| crystal | space group | case | experiment | method | remark | top optical phonon [cm⁻¹] |
|---|---|---|---|---|---|---|
| AlYCl6 | C2 | - | - | r²SCAN+D3(BJ) | without LO-TO splitting | 366 |
| BiNa2Cs | Pmmn | at 1.5 GPa | - | PBEsol | doubtful: the result may have an error that comes from the set-up or the analysis; without LO-TO splitting | 165 |
| InGa3P2Sb2 | P-4m2 | - | - | PET-MAD-S 1.6 (machine-learned potential) | without LO-TO splitting | 326 |
| Sc2RbCl7 | Cmmm | -3% biaxial strain in the (001) plane | - | r2SCAN | without LO-TO splitting | 344 |
| IrTi2Ge5 | C222 | - | - | PBEsol | without LO-TO splitting | 297 |
| Cs2BaMg2S4 | C2/m | - | - | r²SCAN+D3(BJ)-ATM | without LO-TO splitting | 392 |
| GaS | R-3m | +1.5% shear strain between [11-20] and [0001] | GaS (3R rhombohedral R-3m): highest zone-centre phonon = 362 cm⁻¹ (film, Raman) | PET-OMat-S+D3(BJ) (machine-learned potential) | without LO-TO splitting | 357 |
| BaGa | R-3m | +3% uniaxial strain along [11-20] | - | PBEsol | without LO-TO splitting | 213 |
| antiperovskite Ca3SnO | Pm-3m | -4.5% uniaxial strain along [111] | - | PBEsol | without LO-TO splitting | 323 |
| CuInLa2Si2 | P-6m2 | - | - | PBEsol | without LO-TO splitting | 376 |
| PdRuO2 | R-3m | - | - | PBEsol | without LO-TO splitting | 642 |
| TeO2 | Fdd2 | +3% biaxial strain in the (001) plane, other dimensions held | unstrained TeO2 (alpha-TeO2 tetragonal, P41212): highest zone-centre phonon = 784 cm⁻¹ (single crystal, polarized Raman) | PBEsol | without LO-TO splitting | 709 |